At the DFT (PBE) level, orthorhombic ordered BaZr$_{0.5}$Ti$_{0.5}$O$_{3}$ [Pmm2] shows an E$_{f}$ of -3.19 eV per atom.
According to DFT (PBEsol), L10 FePd [P4/mmm] (magnetic ordering: ferromagnetic) has an E$_{f}$ of -0.03 eV per atom.
According to r2SCAN meta-GGA, InAlNSb [P-4m2] (remark: doubtful) has an E$_{f}$ of -0.10 eV per atom.
At the PET-OMAD-S (machine-learned potential) level, KCsClI [P4/mmm] shows an E$_{f}$ of -1.73 eV per atom.
According to DFT (PBE), tetragonal GeSc$_{2}$Te$_{4}$ [I$\bar{4}$m2] has an E$_{f}$ of -0.81 eV per atom.
At the rev-vdW-DF2 level, ReB2-type B$_{2}$Ru [P6$_{3}$/mmc] (remark: doubtful: it includes the strain energy of another functional's geometry) shows an E$_{f}$ of -0.26 eV per atom.
According to SevenNet-0 (machine-learned potential), tetragonal AsLuPb$_{2}$S$_{6}$ [P4/mmm] has an E$_{f}$ of -0.44 eV per atom.
According to r2SCAN meta-GGA, hexagonal CErInNb [P6$_{3}$mc] has an E$_{f}$ of -0.66 eV per atom.
According to DFT (PBEsol), MgZnTe2 [R3m] has an E$_{f}$ of -0.59 eV per atom.
According to BLYP, NaTaO3 [R3c] (remark: doubtful: it includes the strain energy of another functional's geometry) has an E$_{f}$ of -2.81 eV per atom. Measurements on NaTaO3 (orthorhombic perovskite, Pnma) find a formation enthalpy of -1378 kJ/mol (powder, 298 K, oxide melt solution calorimetry with thermochemical cycle).
According to PET-OMat-S (machine-learned potential), HfSi5C4Ge2 [Pmm2] has an E$_{f}$ of 0.13 eV per atom.
At the DFT (PBE) level, Sn2GeGa [Cm] (remark: doubtful: it includes the strain energy of another functional's geometry) shows an E$_{f}$ of 0.11 eV per atom.
At the WC level, AlCCr$_{2}$ MAX phase (remark: doubtful: it includes the strain energy of another functional's geometry) shows an E$_{f}$ of -0.22 eV per atom.
At the TPSS level, MgPbSSe [P3m1] (remark: doubtful: it includes the strain energy of another functional's geometry) shows an E$_{f}$ of -0.84 eV per atom.
According to DFT (PBE), Hf4CN3 [Pm-3m] has an E$_{f}$ of -1.61 eV per atom.
According to WC, trigonal HgMnTe$_{2}$ [P$\bar{3}$m1] (remark: doubtful: it includes the strain energy of another functional's geometry) has an E$_{f}$ of -0.09 eV per atom.
According to optB88-vdW, monoclinic CN$_{7}$Zr$_{8}$ [C2/m] (remark: doubtful: it includes the strain energy of another functional's geometry) has an E$_{f}$ of -1.92 eV per atom.
At the DFT-LDA level, orthorhombic Ge$_{2}$Ni$_{2}$Ru$_{3}$Si$_{3}$ [Cmmm] (remark: doubtful: it includes the strain energy of another functional's geometry) shows an E$_{f}$ of -0.44 eV per atom.
At the DFT (PBE) level, tetragonal Co$_{15}$Ho$_{2}$La$_{2}$Sm [P4/mmm] shows an E$_{f}$ of 0.23 eV per atom.
According to DFT (PBE), monoclinic AuBi$_{2}$Mg$_{4}$Sb$_{3}$ [Pm] has an E$_{f}$ of -0.10 eV per atom.
At the PET-MAD-S 1.6 (machine-learned potential) level, alpha-SiZr shows an E$_{f}$ of -1.00 eV per atom. Measurements on it find a formation enthalpy of -35.3 kcal/mol (B27, 298 K).
At the SevenNet-l3i5 (machine-learned potential) level, tetragonal AuKO$_{8}$Re$_{2}$ [I$\bar{4}$] shows an E$_{f}$ of -1.43 eV per atom.
At the DFT (PBEsol) level, tetragonal ordered PbZr$_{0.5}$Ti$_{0.5}$O$_{3}$ [P4mm] shows an E$_{f}$ of -2.49 eV per atom.
According to DFT (PBE), rhombohedral B$_{2}$MgO$_{6}$Ti [R$\bar{3}$] has an E$_{f}$ of -2.69 eV per atom.